Calculated properties

According to hybrid DFT (HSE06), Tl3InCl4 in R3m has a calculated VBM–CBM gap of 1.92 eV.
According to DFT (r2SCAN), K4CuF6 in I4/mmm has a calculated VBM–CBM gap of 0.00 eV.
At the evGW0 level, Mg2NCl in R-3m, no. 166 shows a calculated VBM–CBM gap of 4.58 eV.
At the hybrid DFT (HSE06) level, KLi2TaS4 in Ama2, no. 40 shows a calculated VBM–CBM gap of 3.64 eV.
According to hybrid DFT (HSE06), Cs2SiSe4 in C2/m, no. 12 has a calculated VBM–CBM gap of 2.93 eV.
At the DFT (PBEsol) level, Ti3V2Sb3 in P63/mcm shows a calculated VBM–CBM gap of 0.00 eV.
At the hybrid DFT (HSE06) level, LiAlSi2N4 in Pc, no. 7 shows a calculated VBM–CBM gap of 5.99 eV.
According to DFT (PBE), C15 CaPd2 has a calculated VBM–CBM gap of 0.00 eV.
According to DFT (r2SCAN), AmAsS in P4/nmm has a calculated VBM–CBM gap of 0.00 eV.
At the DFT (r2SCAN) level, Ba2CdP2 in Cmc2_1, no. 36 shows a calculated VBM–CBM gap of 1.04 eV.
At the DFT (PBE) level, LaP in P6_3/mmc, no. 194 (NSP calculation) shows a calculated VBM–CBM gap of 0.00 eV.
According to r2SCAN+rVV10, Na3Ni11Co3O28 in P1, no. 1 has a calculated VBM–CBM gap of 0.00 eV.
At the DFT (r2SCAN) level, CuTaF8 in C2/m, no. 12 shows a calculated VBM–CBM gap of 0.53 eV.
According to hybrid DFT (HSE06), Sr2ScTaO6 in C2/m has a calculated VBM–CBM gap of 5.03 eV.
According to DFT (r2SCAN), TlCuPSe3 in P2_1/c, no. 14 has a calculated VBM–CBM gap of 1.92 eV.
At the DFT (r2SCAN) level, Rh4Bi3Sb in Pm, no. 6 shows a calculated VBM–CBM gap of 0.00 eV.
According to GW (G₀W₀@r2SCAN), TlSe-type TlInS2 (start: r²SCAN) has a calculated VBM–CBM gap of 1.98 eV. When TlInS2 (C2/c) is measured, the band gap is 2.2 eV (indirect).
According to hybrid DFT (HSE06), KBe2F5 in P31m, no. 157 has a calculated VBM–CBM gap of 9.13 eV.
At the hybrid DFT (HSE06) level, RbCrH2O in Ama2, no. 40 shows a calculated VBM–CBM gap of 3.14 eV.
According to GW (G₀W₀@r2SCAN), InGaSe2 in R3m, no. 160 has a calculated VBM–CBM gap of 1.55 eV.
At the hybrid DFT (HSE06) level, ZnTh2TiP2N8 in C2, no. 5 shows a calculated VBM–CBM gap of 2.72 eV.
According to DFT (r2SCAN), IrSi3P3 in Cmc2_1, no. 36 has a calculated VBM–CBM gap of 1.42 eV. In experiments on IrSi3P3 (Cm), the smallest direct gap is 1.8 eV (powder, diffuse reflectance).
At the DFT (r2SCAN) level, CaEu4N3 in R3m, no. 160 shows a calculated VBM–CBM gap of 0.00 eV.
According to hybrid DFT (HSE06), Tl2HfF6 in Amm2, no. 38 has a calculated VBM–CBM gap of 5.25 eV.
At the hybrid DFT (HSE06) level, MgRh2Se4 in Fd-3m, no. 227 shows a calculated VBM–CBM gap of 1.58 eV.
At the DFT (r2SCAN) level, SiBPO6 in P1, no. 1 shows a calculated VBM–CBM gap of 7.02 eV.
According to hybrid DFT (HSE06), Tl2PtBr4 in P4/mmm, no. 123 has a calculated VBM–CBM gap of 1.87 eV.
According to hybrid DFT (HSE06), Li9Ag3Bi4 in P-43m, no. 215 has a calculated VBM–CBM gap of 0.10 eV.
According to hybrid DFT (HSE06), Rb2AgAsSe4 in I-42m has a calculated VBM–CBM gap of 1.68 eV.
At the hybrid DFT (HSE06) level, beta-LiAl in Fd-3m shows a calculated VBM–CBM gap of 0.00 eV. As measured, it has a band gap of 0 eV (NaTl type, metallic, no gap).
At the DFT (r2SCAN) level, Ba2AgO3Br in Cmcm, no. 63 shows a calculated VBM–CBM gap of 0.16 eV.
At the GW (G₀W₀@r2SCAN) level, SiP2O7 in P6_3/m, no. 176 shows a calculated VBM–CBM gap of 10.10 eV.